| Crystal | Symmetry | Method | Cell volume per atom [Å³ per atom] | measured |
|---|---|---|---|---|
| Co-Cu compound CoCu | P-6m2, No. 187 | MEAM (force field) | 11.6 | - |
| Nb3W5 | Im-3m | GGA-PBEsol | 16.3 | - |
| ZrSnS2Se2 | Pm | LDA | 23.3 | - |
| Pt-Ni-Cd-Sn compound Pt2Ni2Cd3Sn3 | Pm, No. 6 | MACE-MPA-0 (machine-learned potential) | 19.5 | - |
| ordered Al0.25Ga0.75As | Pm-3m, No. 221 | r²SCAN | 18.7 | - |
| ordered Ga0.8Al0.2As | Cm, No. 8 | GGA-PBE | 23.7 | - |
| ordered Sc0.5Al0.5N | P4/mmm, No. 123 | GGA-PBE | 10.2 | - |
| Ru-Co-Ni compound RuCoNi | P2_1/m, No. 11 | GGA-PBEsol | 11.4 | - |
| ordered Cd0.5Zn0.5Se | R3m, No. 160 | PET-OMAD-S (machine-learned potential) | 25.2 | - |
| zinc-blende InSb | F-43m, No. 216 | GGA-PBE | 36.6 | volume = 33.85 Å³/atom (diffraction) |
| ordered AlAs0.5P0.5 | P-4m2, No. 115 | LAK | 22.1 | - |
| rock-salt SnSe | Fm-3m, No. 225 | MACE-MPA-0 (machine-learned potential) | 27.6 | volume = 27.27 Å³/atom (diffraction) |
| Ge2Sb2Te5 | Cm | GGA-PBEsol | 29.7 | - |
| anti-rutile Ti2N | - | PET-MAD-S 1.6 (machine-learned potential) | 12.3 | volume = 12.37 Å³/atom (diffraction) |
| Ge3Sn2SiN8 | Pm, No. 6 | GGA-PBEsol | 13.2 | - |
| lanthanum copper germanide (LaCu2Ge2) | I4/mmm, No. 139 | PET-OMat-S (machine-learned potential) | 18.3 | - |
| Mg3ZnO4 | I4/mmm | rigid-ion Morse (force field) | 9.4 | - |
| barium lanthanum tantalum oxide (Ba2LaTaO6) | C2/m, No. 12 | GGA-PBEsol | 15.8 | - |
| cadmium aluminum selenide (CdAl2Se4) | C2, No. 5 | r²SCAN | 26.0 | CdAl2Se4 (I-4): volume = 25.20 Å³/atom (diffraction) |
| AgGaSSe | Cc, No. 9 | GGA-PBEsol | 22.7 | - |
| wolframite-type ScNbO4 | - | RPBE | 12.2 | - |
| tetragonal SrTiO3 | I4/mcm, No. 140 | GGA-PBE | 12.3 | volume = 11.84 Å³/atom (diffraction) |
| InAlO3 | R32 | GGA-PBEsol | 10.6 | - |
| wurtzite InN | P6_3mc, No. 186 | PBEsol+D3 | 15.6 | volume = 15.39 Å³/atom (diffraction) |
| SnPbSi4C5Ge | Cm, No. 8 | PET-OMAD-S (machine-learned potential) | 13.8 | - |
| rock-salt CsF | Fm-3m | r²SCAN | 27.2 | volume = 27.11 Å³/atom (diffraction) |
| MgCd | Amm2 | GGA-PBEsol | 20.6 | MgCd (Pmma): volume = 21.31 Å³/atom (diffraction) |
| lithium indium gallium arsenide (Li4In2GaAs) | C2/m, No. 12 | MACE-MPA-0 (machine-learned potential) | 17.9 | - |
| potassium lithium tantalum oxide (KLiTa2O6) | R3, No. 146 | GGA-PBEsol | 12.2 | - |
| mercury aluminum indium selenide (HgAlInSe4) | C2, No. 5 | PET-OMAD-S (machine-learned potential) | 27.1 | - |
| calcium indium nitride (Ca2InN) | Cmcm, No. 63 | r²SCAN | 22.0 | volume = 22.16 Å³/atom (diffraction) |
| MgGeO3 | C2/m, No. 12 | rigid-ion Morse (force field) | 11.1 | MgGeO3 (C2/c): volume = 10.88 Å³/atom (293 K, diffraction) |